PBE predicts that a sheet of WMoS3Se has a formation energy per atom of -0.82 eV per atom. SevenNet-l3i5 (machine-learned potential) predicts that Na$_4$MgTe$_2$Cl$_2$ in No. 139 (uniaxial strain ε = -2.25% along [110]) has a volume per atom of 25.8 Å^3/atom. EAM (force field) gives Mg$_2$AuCu$_3$ in No. 166 ((0001) biaxial strain, ε = -0.75%) a volume per atom of 16.0 Å^3/atom. PBE+D3(BJ) gives Ga$_2$NP in No. 187 a volume per atom of 19.5 Å^3/atom. GFN1-xTB (tight binding) gives AlB$_5$N$_6$ in No. 155 (uniaxial strain ε = -0.8% along [11-20]) (remark: doubtful: it relaxed to a cell whose proportions differ from the given one's by over 8%) a calculated minimum direct band gap of 2.420 eV. PBEsol+U predicts that Cd2SSe in R3m has a calculated electronic band gap of 0.59 eV. PBEsol predicts that Al$_3$P$_2$As in No. 119 has a calculated minimum direct band gap of 1.725 eV. PBEsol predicts that Sr$_2$TiPbO$_6$ in No. 123 has a volume per atom of 13.4 Å^3/atom. PET-OMAD-S (machine-learned potential) gives CdSnAs2 in Aem2 a volume per atom of 28.1 Å^3/atom. AM05 gives alpha-Bi2O3 in P21/c (+3% biaxial strain in the (010) plane) a m$_e$* of 0.70 m0. PBE predicts that AuTlO2 in R-3m (remark: doubtful) has a length of lattice vector c of 17.87 Å and an average distance from the Au site to its 6 nearest neighbors of 2.608 Å. PBE gives MgSn2O5 in Cmcm (remark: doubtful) a hole effective mass (harmonic mean over directions) of 1.753 m0. PBEsol gives GaAlAs$_2$ in No. 8 a m$_e$* of 0.07 m0. PBEsol predicts that HgZnS$_2$ in No. 156 has a calculated minimum direct band gap of 0.386 eV. PBE+D3(BJ) predicts that CuN₂Si in P-6m2, No. 187 has a calculated electronic band gap of 0.00 eV. SevenNet-l3i5 (machine-learned potential) gives Co$_4$GeTi in No. 187 (under 10 GPa pressure) a volume per atom of 11.2 Å^3/atom. r2SCAN+rVV10 gives BP in P63/mmc a formation energy per atom of -0.07 eV per atom. In the lab, BP (F-43m) shows a formation enthalpy of -115 kJ/mol (give or take 0.024, from β-rhombohedral boron and white phosphorus, at 298 K, by fluorine combustion calorimetry). PBE gives CaSn in No. 63 (remark: doubtful) an average v$_F$ of 4.096 10⁵ m/s. PBE+D3(BJ) gives In$_3$Te$_4$ in No. 166 an average DOS within approximately ±0.2 eV of the Fermi level of 0.233 states/eV per atom. revPBE gives cobalt monoxide (CoO) in No. 131 a volume per atom of 10.0 Å^3/atom. When CoO (Fm-3m) is measured, the volume is 9.65 Å³/atom (diffraction). LDA predicts that rock-salt TiN in Fm-3m (remark: without LO-TO splitting) has a highest-frequency Γ mode without LO–TO splitting of 552 1/cm. PBEsol gives Ni$_3$Pd in No. 225 a magnetization M of 0.50 μB per atom. Experiment gives Ni0.75Pd0.25 (alloy, Fm-3m) a saturation moment per atom of 0.59 μB. LDA gives Ga$_3$P$_2$As in No. 44 a bulk modulus of 84 GPa. PBE gives CrMoN$_2$ in No. 123 (remark: doubtful) an average DOS within approximately ±0.2 eV of the Fermi level of 0.739 states/eV per atom, an average v$_F$ of 3.531 10⁵ m/s, a spin polarization near E$_F$ of 4.27 % and a largest atomic spin magnetic moment of 2.441 μ_B. optB88-vdW predicts that orthorhombic disodium chromate in No. 63 (remark: doubtful) has a m$_e$* of 4.36 m0. PBE predicts that BiPO2Se2 in Cmmm has a calculated density of 6.065 g/cm³, a ⟨d$_{NN}$⟩ of 2.119 Å, an a-axis length of 7.184 Å, a b of 11.76 Å, a length of lattice vector c of 2.787 Å and an average distance from the P site to its 4 nearest neighbors of 1.817 Å. r2SCAN+rVV10 predicts that ZrSSe in No. 156 (remark: doubtful: it includes the strain energy of another functional's geometry) has a formation energy per atom of -1.72 eV per atom. PBEsol predicts that cubic BaTiO3 in Pm-3m (started as Pm-3m) has a calculated electronic band gap of 1.80 eV. Experimentally, it has a band gap of 3.41 eV (thermal gap from high-temperature equilibrium conductivity (above 600 C), conductivity minimum vs PO2). optB88-vdW predicts that 8H-silicon carbide in No. 186 (uniaxial strain ε = -0.75% along [11-20]) has a calculated minimum direct band gap of 2.975 eV. In the lab, unstrained SiC (3C, F-43m) shows a smallest direct gap of 6.0 eV (298 K). PET-OMat-S (machine-learned potential) gives Nb$_2$RuC in No. 194 a lowest ω$_{opt}$(Γ) (< 0 if imaginary) of 50.65 1/cm. PBEsol gives K$_3$Mo$_2$O$_7$Cl in No. 194 a volume per atom of 18.2 Å^3/atom. SevenNet-l3i5+D3(BJ) (machine-learned potential) gives NBT (NaBiTi$_2$O$_6$) in No. 99 ((001) biaxial strain, ε = +0.5%) a volume per atom of 12.4 Å^3/atom.